{"compound": "gamma-triphosphorus pentanitride", "system": "+1.2% (001) biaxial strain", "method": "GGA-PBEsol", "lattice parameter along the a axis [Å]": 2.650, "b-axis lattice constant [Å]": 13.07, "c lattice constant [Å]": 4.393, "ρ [g/cm³]": 3.558, "avg. NN distance rNN [Å]": 1.669, "minimum distance from N to its nearest neighbors [Å]": 1.586, "experimental value": "P3N5 (Imm2): a = 2.613 Å (powder XRD, on the paper's own axes); unstrained P3N5 (γ, Imm2): density = 3.65 g/cm³"}
{"compound": "AlGaNi₈Y₂", "space_group": "Cmmm, #65", "system": "+1% (010) biaxial strain", "method": "GGA-PBEsol", "lattice parameter along the a axis [Å]": 4.980, "b-axis lattice constant [Å]": 8.286, "c lattice constant [Å]": 8.010, "ρ [g/cm³]": 7.476, "avg. NN distance rNN [Å]": 2.479, "minimum distance from Al to its nearest neighbors [Å]": 2.417}
{"compound": "Sn₇Ge₃Si₂", "space_group": "P3m1, #156", "method": "GGA-PBE", "lattice parameter along the a axis [Å]": 4.414, "c lattice constant [Å]": 21.65, "ρ [g/cm³]": 5.023, "avg. NN distance rNN [Å]": 2.632, "minimum distance from Ge to its nearest neighbors [Å]": 2.500, "maximum first-shell Ge–neighbour separation r_max [Å]": 2.698}
{"compound": "FeCoB2", "space_group": "P21/m", "system": "-1.2% biaxial strain in the (010) plane", "method": "GGA-PBEsol", "lattice parameter along the a axis [Å]": 3.852, "b-axis lattice constant [Å]": 3.074, "c lattice constant [Å]": 5.444, "ρ [g/cm³]": 7.498, "avg. NN distance rNN [Å]": 1.964, "minimum distance from Fe to its nearest neighbors [Å]": 2.055}
{"compound": "Sr3Fe2WO9", "space_group": "P63/mmc", "method": "PBE+U", "lattice parameter along the a axis [Å]": 5.675, "c lattice constant [Å]": 14.10}
{"compound": "Ge₄S₂SeTe", "space_group": "Pm, #6", "method": "rev-vdW-DF2", "lattice parameter along the a axis [Å]": 4.450, "b-axis lattice constant [Å]": 3.866, "c lattice constant [Å]": 10.95, "ρ [g/cm³]": 4.947, "avg. NN distance rNN [Å]": 2.506, "interaxial angle β in the conventional cell [deg]": 90.19}
{"compound": "VTiBe₄", "space_group": "F4̄3m, #216", "method": "GGA-PBEsol", "lattice parameter along the a axis [Å]": 6.275, "ρ [g/cm³]": 3.626, "avg. NN distance rNN [Å]": 2.338, "minimum distance from V to its nearest neighbors [Å]": 2.600, "maximum first-shell V–neighbour separation r_max [Å]": 2.717}
{"compound": "InGaNSb", "space_group": "R3m", "system": "-1.6% uniaxial strain along [0001]", "method": "GGA-PBEsol", "lattice parameter along the a axis [Å]": 3.895, "c lattice constant [Å]": 19.45, "ρ [g/cm³]": 6.242, "avg. NN distance rNN [Å]": 2.178, "minimum distance from Sb to its nearest neighbors [Å]": 2.556, "maximum first-shell Sb–neighbour separation r_max [Å]": 2.827}